compound, space group, case, functional, remark, result, measured
tetragonal Hg3Hf5 (101) surface, "I4/mcm, no. 140", -, r2SCAN, -, surface energy per unit area 1.6 J/m2, -
trigonal Ta2CrS6, "P-31m, no. 162", -, r²SCAN+rVV10, -, energy barrier for interlayer sliding 2.29 meV Å⁻²; interlayer slip barrier (harder-to-shear interface if there are two) 2.29 meV Å⁻², -
orthorhombic CdSiAsP, "I212121, no. 24", -, G0W0 from r²SCAN, -, calculated smallest vertical QP gap minus fundamental QP gap (G₀W₀ without e–h interaction) 0.00 eV, -
hexagonal Pd2BiTe2 (0001) surface, "P63/mmc, no. 194", -, r2SCAN, -, oxygen adsorption energy calculated with the r²SCAN functional 2.15 eV; r2SCAN-calculated adsorption energy E_ads for CO -0.04 eV; r²SCAN adsorption energy difference ΔE_O − ΔE_CO 2.184 eV, -
orthorhombic Os2Ce3Ge7, "Cmmm, no. 65", -, r2SCAN, -, V/N 20 Å3/atom, -
tetragonal Pd4DyP3 (102) surface, "P4/mmm, no. 123", -, r2SCAN, "on (102), nearest to Dy and P", "E_ads(dissociated CH4, adjacent fragments, r2SCAN) 1.21 eV", -
Rb2MgV2O7, P-421m, (101) surface, r²SCAN+U, -, surface energy per unit area 0.5 J/m2, -
orthorhombic SiSe2, "Ibam, no. 72", -, HSE06+D3, -, V/N 26 Å3/atom, volume = 28.25 Å³/atom (diffraction)